Calculated properties

MgCdHg2Te4 (Pmm2, No. 25), +1.5% uniaxial strain along [001]; HSE06@PBE; calculated minimum direct band gap: 0.953 eV
SnGe5 (P3m1, No. 156), at 1.5 GPa; GGA-PBE; DOS within ~0.2 eV of E_F: 0.055 states/eV per atom
FeMoPPb (Pm); PET-OMat-S (machine-learned potential); incompressibility: 90 GPa
SrS2 (I4/mcm, No. 140); GGA-PBEsol; volume per atom: 23.1 Å³ per atom
ferroelectric orthorhombic HfO2; GGA-PBE; density ρ: 10.29 g/cc; average nearest-neighbor distance: 2.066 Å; a: 5.282 Å; b: 5.055 Å; c lattice constant: 5.088 Å; shortest Hf nearest-neighbor distance: 2.037 Å; vs experiment: HfO2 (tetragonal, P42/nmc): density = 10.1 g/cm³
LiBaAs (P-6m2, No. 187), +1.2% biaxial strain in the (0001) plane; GW (G₀W₀@PBEsol); calculated minimum direct band gap: 1.029 eV
anatase TiO2; DFT-LDA; energy relative to the Pbca phase: 3.93 meV atom⁻¹
Mn8Fe7Ni (Pm-3m); GGA-PBE; ΔH_f: 0.12 eV atom⁻¹
rhombohedral Sb2Se3; vdW-DF2 (remark: without LO-TO splitting); highest-frequency Γ mode without LO–TO splitting: 183 cm^-1; vs experiment: Sb2Se3 (orthorhombic Pbnm, Pnma): highest zone-centre phonon = 213.3 cm⁻¹ (single crystal, Raman spectroscopy)
AlVAs2I2 (Cm, No. 8), -4.5% uniaxial strain along [010]; DFT-LDA; magnetic moment per atom: 0.00 Bohr magnetons per atom
Ru5Pt (Pmmn, No. 59), +0.75% biaxial strain in the (001) plane; MACE-MPA-0 (machine-learned potential); volume per atom: 14.2 Å³ per atom
ZrPtS2Te2 (Cm); PET-MAD-S 1.6 (machine-learned potential); frequency of the lowest Γ-point optical mode (negative values denote imaginary frequencies): 53.44 cm^-1
ordered Zr0.5Ti0.5C (Pmmn, No. 59); GGA-PBEsol; ΔH_f: -0.86 eV atom⁻¹
CdCl2-type NiCl2 (R-3m, No. 166), -3% biaxial strain in the (0001) plane, other dimensions held; DFT-LDA; m_h* (harmonic average over directions): 1.125 m_0; largest on-site spin moment: 1.402 Bohr magnetons; vs experiment: unstrained NiCl2 (R-3m): ordered moment = 2.11 μB (for Ni)
Ca2Pd3Ge (R-3m, No. 166); SevenNet-0 (machine-learned potential); volume per atom: 19.1 Å³ per atom
SbNbCSn (P3m1, No. 156), at 0.5 GPa; GGA-PBE; volume per atom: 20.9 Å³ per atom
wurtzite GaSb (P63mc), on the lattice of AlSb; GGA-PBE; incompressibility: 43 GPa; vs experiment: unstrained GaSb (zincblende, F-43m): bulk modulus = 57 GPa
MoReS2Te2 (Imm2), +2% biaxial strain in the (010) plane; r²SCAN; volume per atom: 22.7 Å³ per atom
GdCo2GeSi (I4mm, No. 107); GGA-PBE; ΔH_f: -0.71 eV atom⁻¹
In3Cu5O4 (Pm, No. 6), at 2 GPa; PET-MAD-S 1.6 (machine-learned potential); volume per atom: 14.7 Å³ per atom
ordered Sc0.5In0.5N (P-3m1, No. 164); GGA-PBEsol; volume per atom: 11.9 Å³ per atom
AuCoSn2 (R3, No. 146); PET-OMat-S (machine-learned potential); ΔH_f: -0.09 eV atom⁻¹
MgCdSn2O6 (R3, No. 146), at 2.5 GPa; GGA-PBEsol; m_h* (harmonic average over directions): 2.143 m_0
TiN, +2.25% biaxial strain in the (001) plane, other dimensions held; GGA-PBE; average nearest-neighbor distance: 2.124 Å; shortest bond length from N to its first coordination sphere: 2.124 Å; maximum first-shell bond length around nitrogen: 2.171 Å
Ag2Ti8CrO19 (C2/m, No. 12); r²SCAN; magnetic moment per atom: 0.07 Bohr magnetons per atom
K2AuMnF6 (Fm-3m, No. 225); GGA-PBEsol; volume per atom: 15.8 Å³ per atom
Ga2Al5P2As5 (R3m, No. 160), -3% uniaxial strain along [1-100]; PET-MAD-S 1.6 (machine-learned potential); ΔE vs. the undeformed cell: 6.970 meV atom⁻¹; longitudinal stress in uniaxial tension (+) or compression (−): -3.336 GPa
Rb2CsScF6 (I4/m, No. 87), +1.2% biaxial strain in the (110) plane; PET-MAD-S 1.6+D3(BJ) (machine-learned potential); volume per atom: 20.3 Å³ per atom
Y2Mn2O7 (Fd-3m); GGA-PBEsol; conduction-band effective mass: 0.85 m_0
MnFeTe2 (P-3m1, No. 164), -0.5% uniaxial strain along [0001]; GGA-PBE (remark: doubtful); DOS within ~0.2 eV of E_F: 0.470 states/eV per atom; DOS spin polarization near E_F: 39.71 %
ReNiGe (F-43m, No. 216); MACE-MPA-0 (machine-learned potential); v_L (polycrystal): 4.428 km s⁻¹; polycrystalline shear wave velocity: 1.490 km s⁻¹; Debye temperature from elastic constants: 204.6 K
Si2CGe (P-4m2, No. 115), +2% biaxial strain in the (001) plane; r²SCAN; calculated energy band gap: 0.00 eV